Compound; Symmetry; Case; Method; Calculated electronic band gap [eV]; experiment
rhombohedral K4CdSb2; R-3m, #166; on the lattice of K4CdAs2; PBE0@PBE; 2.3; -
trigonal InGaN2; P3m1, #156; +2.4% biaxial strain in the (0001) plane; HSE06@PBE; 1.3; In0.5Ga0.5N (alloy, wurtzite, P63mc): band gap 1.75 eV (film, 295 K, optical absorption)